Computed values

| Formula | Space group | Case | Functional | Remark | Result | expt. |
|---|---|---|---|---|---|---|
| BaB2PbO6 | R-3, #148 | - | vdW-DF-cx | doubtful | calculated widest gap near the Fermi level 2.607 eV | - |
| SrCa4Ag2 | P21/m, #11 | (100) slab, 7.7 Å film | HSE06 | - | work function 3.00 eV | - |
| Ti2TaNi2Al5 | P4/mbm | - | AM05 | doubtful: it includes the strain energy of another functional's geometry | energy of formation -0.43 eV per atom | - |
| Zr2PdGe2 | P4/mbm, #127 | (100) slab, 9.9 Å film | r²SCAN+D3(BJ)-ATM | - | work function 3.46 eV | - |
| RhIn2 | Fm-3m | (111) surface, 10.9 Å film | HSE06 | doubtful | work function 4.00 eV | - |
| Ti9In3O2 | P-3m1, #164 | Nb_Ti (13-fold site), 1 in 18 | PET-OMat-S (machine-learned potential) | - | substitution energy 0.45 eV | - |
| Y8GeAs3Te3 | R-3m, #166 | neutral V_Y (6-fold site), 30-atom cell | PBEsol | - | density of states within about 0.4 eV of the Fermi level 0.405 states/eV per atom | - |
| V4MnAl | P4/mmm, #123 | - | r2SCAN | - | energy of formation -0.08 eV per atom | - |
| ZrTaW14 | Cmmm, #65 | neutral V_W (site 6 of 6), 32-atom cell, from the pure elements | SevenNet-0 (machine-learned potential) | - | defect formation energy 2.51 eV | - |
| Pb3O4 | P42/mbc | Ge substituting for Pb (6-fold site), 1 in 12 | r2SCAN | - | lattice constant a 8.810 Å; lattice constant c 6.458 Å; mean distance from the doped site to its 6 nearest neighbours 1.938 Å; change in volume per atom -4.598 % | - |
| Hg2ZnTe3 | I-4m2 | - | PET-MAD-S 1.6 (machine-learned potential) | - | bulk modulus 42 GPa | - |
| AlB2-type PuB2 | P6/mmm, #191 | C_B, 1 in 24 | PBEsol | not the ground state | substitution energy 0.31 eV | - |
| V4FeGe3 | I4/mcm, #140 | (101) slab, 8.5 Å film | r2SCAN | doubtful | mean distance to the nearest neighbour 2.478 Å; distance between the film's outermost nuclei 7.184 Å; shortest distance between two atoms 2.424 Å | - |
| Sr3SiO | Pnma, #62 | (001) slab, 7.0 Å film | HSE06 | - | calculated smallest direct gap 0.504 eV | Sr3SiO (Pnma): optical gap 0.84 eV (from a Tauc plot for a direct gap, at room temperature, by diffuse reflectance, on a pressed powder) |
| Ti3AuH3 | Pm-3n, #223 | Sb_Au, 1 in 4 | SG4 | - | density of states within about 0.4 eV of the Fermi level 0.553 states/eV per atom | - |
| SnS | I4/m, #87 | (110) slab, 11.8 Å film | LAK | - | electron affinity 3.79 eV | SnS (Pnma): electron affinity 3.65 eV (single crystal, 300 K, XPS and IPES) |
| ordered LaTe0.75S0.25 | R-3m, #166 | (11-20) slab, 10.9 Å film | N12 | doubtful: it includes the strain energy of another functional's geometry | surface energy 0.76 J/m² | - |
| Fe7Ga3 | C2/m, #12 | - | r²SCAN+rVV10 | doubtful: it includes the strain energy of another functional's geometry | energy of formation -0.12 eV per atom | - |
| Ba4Sr4Ca5 | I4/m, #87 | (100) slab, 14.8 Å film | r2SCAN | - | surface energy 0.38 J/m² | - |
| Zr4CoP | P4/mcc, #124 | Al_Co, 1 in 4 | LDA | doubtful: it includes the strain energy of another functional's geometry | substitution energy 0.01 eV | - |
| In3Ga3SeTe5 | Cm, #8 | Pb_Ga (site 2 of 3), 1 in 9 | SCAN+rVV10 | doubtful: it includes the strain energy of another functional's geometry | substitution energy 1.05 eV | - |
| La2Cu3Al | P63/mmc, #194 | (10-10) slab, 9.6 Å film | HSE06 | - | calculated band gap 0.00 eV | - |
| Ga2AlN2P | Imm2 | neutral Al-on-P antisite, 30-atom cell, from the pure elements | PBEsol | - | defect formation energy 2.70 eV | - |
| 1T-SiTe2 | - | - | rev-vdW-DF2 | - | density of states within about 0.4 eV of the Fermi level 0.499 states/eV per atom | - |
| Cs3IrF6 | C2/m, #12 | (010) slab, 12.8 Å film | r2SCAN | - | surface energy 0.28 J/m² | - |
| MgLa2SnO6 | R-3, #148 | Ba_La, 1 in 6 | r2SCAN | - | net spin moment of the cell 0.997 μB; largest spin moment on one atom 0.169 μB | - |
| KAuCl2 | C2/m, #12 | - | GAM | without LO-TO splitting | top optical phonon 284 cm⁻¹ | - |
| MgLa2Al7 | P-4m2 | Si substituting for Al (site 2 of 5), 1 in 28 | PBEsol | - | substitution energy 0.33 eV | - |
| AuAlSeS | Cm | - | HISS | - | shear modulus (Hill average) 30.37 GPa; Young's modulus (Hill average) 81.08 GPa; highest zone-centre vibration of the computed cell 455.7 cm⁻¹; energy of mixing from AuAlS2 and AuAlSe2 in the R-3m structure 6.846 meV/atom; Poisson's ratio (Hill average) 0.335; longitudinal speed of sound in a polycrystal 4.284 km/s | - |
| Ba2CaPt7Al2 | C2/m, #12 | Cd_Al, 1 in 6 | SG4 | doubtful: it includes the strain energy of another functional's geometry | substitution energy 2.13 eV | - |
| Tl2PtCl4Br2 | I4/mmm | - | r2SCAN | - | volume 27.9 Å³ per atom | - |
| MnNi4Si2Ge4 | I-42m | - | r2SCAN | - | density 6.676 g/cm³; mean distance to the nearest neighbour 2.317 Å; lattice constant a 6.089 Å; lattice constant c 8.540 Å; mean distance from Ge to its 4 nearest neighbours 2.413 Å; mean distance from Si to its 4 nearest neighbours 2.274 Å | - |